DFT results

- BaScSiF (P4/nmm, no. 129), -0.75% (100) biaxial strain: DFT-PBEsol volume per atom 24.0 Å³/atom
- Fe$_{2}$BiSbO$_{8}$ (Immm, no. 71), +2.4% axial strain in the [100] direction: SevenNet-0 (machine-learned potential) volume per atom 12.2 Å³/atom
- Rh3Pd3Zn3InGa2 (Cmm2): PET-OMat-S (machine-learned potential) volume per atom 14.8 Å³/atom
- ordered In$_{0.4}$Al$_{0.6}$N (R-3m, no. 166): DFT-r2SCAN volume per atom 10.0 Å³/atom
- KCaBiI$_{6}$ (P312, no. 149), -0.8% (0001) biaxial strain: MACE-MPA-0 (machine-learned potential) volume per atom 48.9 Å³/atom
- Mg$_{6}$TiO$_{8}$ (Fm-3m, no. 225), -1.5% axial strain in the [001] direction: r²SCAN+rVV10 volume per atom 9.8 Å³/atom
- ordered Sr$_{0.75}$Ca$_{0.25}$S (Cmmm, no. 65): DFT (LDA) volume per atom 24.8 Å³/atom
- NbCrN (P4/nmm, no. 129): AM05 volume per atom 11.0 Å³/atom; vs experiment: volume = 11.36 Å³/atom (diffraction)
- SnSi2Ge3 (P3m1), -1% biaxial strain in the (0001) plane: GFN1-xTB (tight binding) volume per atom 24.2 Å³/atom
- WAlO$_{4}$ (Cmmm, no. 65), -1.5% axial strain in the [001] direction: DFT-PBEsol volume per atom 9.8 Å³/atom; vs experiment: unstrained WAlO4 (C2/m): volume = 9.78 Å³/atom (diffraction)
- YMg$_{2}$Si$_{2}$ (C2/m, no. 12): DFT-PBEsol volume per atom 19.7 Å³/atom
- BiVO$_{4}$ (C2, no. 5): optB88-vdW volume per atom 14.9 Å³/atom; vs experiment: BiVO4 (Pbcn): volume = 13.46 Å³/atom (diffraction)
- Al$_{5}$Bi$_{2}$AsSb$_{2}$ (R3m, no. 160): DFT-r2SCAN volume per atom 29.1 Å³/atom
- AsSeCl (C2/m, no. 12): HSE06+D3(BJ) volume per atom 23.6 Å³/atom
- ordered As$_{2}$Se$_{1.5}$Te$_{1.5}$ (Cm, no. 8): PET-OMAD-S+D3(BJ) (machine-learned potential) volume per atom 23.4 Å³/atom
- Fe$_{2}$C (I4/mcm, no. 140): DFT-r2SCAN volume per atom 8.9 Å³/atom